DFT results

Formula  Space group  System  observed  Theory  Remark  Result
LaAuSi  P-6m2  (11-20) surface, 6.5 Å film  -  MS1  doubtful: it includes the strain energy of another functional's geometry  surface energy γ 1.23 J m⁻²
GeO2  Pna2_1, orthorhombic  -  GeO2 (P42/mnm): volume 9.22 Å³/atom (diffraction)  r2SCAN meta-GGA  -  atomic volume 15.4 Å³ per atom
Ca2Au8Sn  P-1, triclinic  -  -  r2SCAN meta-GGA  -  electronic density of states near the Fermi level (within about 0.4 eV) 0.322 states/eV per atom
BaRhSbO6  P312, trigonal  -  -  optB88-vdW  -  largest atomic spin magnetic moment 0.968 μB
Ru2RhAl3  P4/mmm, tetragonal  neutral missing Ru atom (v_Ru), 24-atom simulation cell, with respect to the elemental phases  -  r2SCAN meta-GGA  -  E_f 1.49 eV
Zr4Au4AlGa3  P-43m  -  -  rMS-RPBEl  doubtful: it includes the strain energy of another functional's geometry  formation energy from the elements -0.68 eV per atom
Ir2NiCu2Al5  Amm2  Si substituting for Al (next to 6 Al, 6 Cu and 2 Ni), 1 in 20  -  HSE06 hybrid DFT  -  electronic density of states near the Fermi level (within about 0.4 eV) 0.220 states/eV per atom
In4Sn4BiSb3  P3m1  -  -  SOGGA11  -  electronic density of states near the Fermi level (within about 0.4 eV) 0.427 states/eV per atom